DFT results

| Formula | Space group | Case | measured | Theory | Remark | Result |
|---|---|---|---|---|---|---|
| half-Heusler SnPtTi | F-43m | - | - | DFT (LDA) | - | hole effective mass mh* harmonically averaged over directions 0.740 m₀ |
| Ta₂O₅ (tantalum(V) oxide) | Pmm2 | -1% strain applied along the [100] axis | unstrained Ta2O5 (orthorhombic): density 8 g/cm³ | DFT-PBE | - | unit cell dimension a 3.827 angstrom; unit-cell parameter b 7.408 angstrom; unit cell dimension c 6.249 angstrom; calculated density 8.283 g/cm3; average nearest-neighbor distance 1.940 angstrom; min. O–1NN distance 1.926 angstrom |
| AgNaClBr | R3m | (0001) biaxial strain, ε = +3% | - | PBE+D3 | - | lowest ω_opt(Γ) (< 0 if imaginary) 64.67 1/cm |
| ZnCaC₂O₆ | R-3 | - | - | HSE06@PBE | - | calculated bandgap energy 6.2 eV |
| GeSiC₂ | R3m | at a pressure of 2 GPa | - | PET-MAD-S 1.6+D3(BJ) (machine-learned potential) | - | mean atomic volume 12 Å^3/atom |
| Sn₃SeTe₂ | P-3m1 | (0001) biaxial strain, ε = -2.25% | - | DFT-PBEsol | - | strain energy per atom 7.046 meV/atom; mean biaxial stress (tension positive) -1.472 GPa |
| SnSi₃O₈ | C2 | - | - | SevenNet-l3i5 (machine-learned potential) | - | lowest ω_opt(Γ) (< 0 if imaginary) 59.62 1/cm |
| Cr₅P₄I₄ | P3m1 | (0001) biaxial strain, ε = +3% | - | DFT-HSE06 | - | magnetic moment per atom 1.1 Bohr magnetons per atom |
| Ge₃Si₃P₈ | Pm | - | - | PET-OMat-S (machine-learned potential) | without LO-TO splitting | highest Γ-point phonon frequency 511 1/cm |
| Bi₂MnTe₄ | R-3m | -3% strain applied along the [11-20] axis | unstrained Bi2MnTe4 (R-3m): ordered moment 4.04 μB (for Mn, 10 K, neutron powder diffraction) | PBE+D3(BJ) | - | maximum atom-resolved spin moment 4.153 μ_B; strain energy per atom 4.629 meV/atom; longitudinal stress in uniaxial tension (+) or compression (−) -1.614 GPa |
| Sn₃SiGe₂ | Imm2 | +2% (001) biaxial strain, out-of-plane dimension fixed | - | DFT-PBEsol | - | average nearest-neighbor distance 2.622 angstrom; min. Si–1NN distance 2.532 angstrom; longest center-to-vertex distance in the Si coordination polyhedron 2.637 angstrom |
| Zn₂CuMgO₄ | Pm | - | - | RPBE | - | average DOS within approximately ±0.2 eV of the Fermi level 0.442 states/eV per atom; spin polarization around the Fermi energy -83.26 %; maximum atom-resolved spin moment 0.557 μ_B |